DFT results

We ran r²SCAN on Cu₃SrBaO₅ (Amm2) and found that its mean atomic volume is 14 Å^3/atom. When ordered Cs₁.₅Rb₀.₅S (P4̄m2) is calculated with WC (remark: doubtful), the directionally averaged hole effective mass (harmonic mean) is 3.134 m_e. We ran r²SCAN on Zn₂Rb₂OSe₂ (C2/m) and found that its total (electronic + ionic) dielectric constant is 9. When ScAlN2 (R3m) (+1% uniaxial strain along [0001]) is calculated with HSE, the calculated band gap is 4.2 eV. We ran GGA-PBEsol on Mo₄CoNb₃ (P4/mmm) and found that its C13 is 158.1 GPa, its C33 is 362.7 GPa, its C44 is 65.80 GPa, its maximum site-projected spin moment is 1.081 μB, its Poisson's ratio (Hill) is 0.343 and its polycrystalline longitudinal sound velocity is 5.920 km s⁻¹. We ran HISS on W3MoS5Se3 (P3m1) and found that its calculated band gap is 1.1 eV. We ran r²SCAN on VCu₂NaSe₄ (P4̄2m) and found that its calculated band gap is 0.9 eV. When ordered In₀.₅Ga₀.₅As₀.₇₅Sb₀.₂₅ (P3m1) is calculated with GGA-PBEsol, the mean atomic volume is 27 Å^3/atom. We ran GGA-PBEsol on anti-K2NiF4-type Bi₂Ca₄O ([100], [001] shear strain component = +4.5%) (remark: doubtful) and found that its total (electronic + ionic) dielectric constant is 34. We ran optB86b-vdW on ScHf4Ti (Amm2) (-2.4% biaxial strain in the (100) plane) and found that its near-Fermi-level density of states (DOS, window half-width ≈ 0.2 eV) is 0.756 states/eV per atom. When Zn₂LaBaSi₂ (P3̄m1) (biaxially strained by -2% in the (0001) plane) is calculated with r²SCAN (remark: without LO-TO splitting), the highest phonon wavenumber at q = 0 (without LO–TO splitting) is 325 1/cm. We ran LDA on GaKGeS₄ (I4̄) (using the KGaSnS₄ cell parameters) (remark: without LO-TO splitting) and found that its highest phonon wavenumber at q = 0 (without LO–TO splitting) is 374 1/cm. When Ge₂In₂STe₄ (P3̄m1) is calculated with LDA, the near-Fermi-level density of states (DOS, window half-width ≈ 0.2 eV) is 0.249 states/eV per atom. We ran r2SCAN+D3(BJ) on ordered Sr₀.₅Ca₀.₅Sc₂O₄ (F4̄3m) and found that its formation energy is -3.7 eV/atom. We ran r²SCAN on NiB (Cmcm) (-4.5% [010] uniaxial strain) and found that its near-Fermi-level density of states (DOS, window half-width ≈ 0.2 eV) is 0.300 states/eV per atom, its mean Fermi velocity ⟨v_F⟩ is 4.548 10⁵ m/s, its E(ε) − E(0) is 22.53 meV atom⁻¹ and its axial stress under uniaxial loading (tensile positive) is -20.98 GPa. When AlNbZrC (P6̄m2) is calculated with PET-MAD-S 1.6 (machine-learned potential), the C44 is 117.5 GPa, the Poisson's ratio (Hill) is 0.212, the polycrystalline longitudinal sound velocity is 6.870 km s⁻¹, the S-wave velocity of the polycrystalline material is 4.154 km s⁻¹ and the elastic-constant Debye temperature T_D is 544.6 K. When InTiHf₃ (Imm2) (uniaxial [100] strain of +3%, laterally clamped) is calculated with r²SCAN (remark: without LO-TO splitting), the highest phonon wavenumber at q = 0 (without LO–TO splitting) is 212 1/cm. When CuAg₂SiSSe₃ (Cm) (using the Ag₂CdSiSSe₃ cell parameters) is calculated with r2SCAN+SOC, the near-Fermi-level density of states (DOS, window half-width ≈ 0.2 eV) is 0.750 states/eV per atom. As measured, CoZr2 (I4/mcm) has a volume of 18.62 Å³/atom (diffraction). When CoZr₂ (I4/mcm) is calculated with EAM (force field) (remark: doubtful: it relaxed to a cell whose proportions differ from the given one's by over 8%), the mean atomic volume is 18 Å^3/atom. When ordered Si₀.₁₂₅Ge₀.₈₇₅ (P4̄m2) (-2% [110] uniaxial strain) is calculated with HISS, the mean atomic volume is 22 Å^3/atom. When TiAu₂Cs₂S₄ (C222) is calculated with GGA-PBEsol, the average ε_∞ is 6.286 and the long-wavelength index of refraction (isotropic average) is 2.507. When AuCu₂Y₂Ca (I4mm) (using the CaY₂Pt₂Au cell parameters) is calculated with HSE, the calculated band gap is 0.0 eV. We ran GGA-PBEsol on ordered SnSe₀.₅S₁.₅ (R3̄m) (biaxially strained by -2.4% in the (0001) plane) (remark: without LO-TO splitting) and found that its highest phonon wavenumber at q = 0 (without LO–TO splitting) is 312 1/cm. We ran MACE-MPA-0 (machine-learned potential) on rock-salt PbSe (Fm-3m) (+1.5% shear strain between [110] and [001]) and found that its E(ε) − E(0) is 0.304 meV atom⁻¹ and its shear stress component is 0.215 GPa.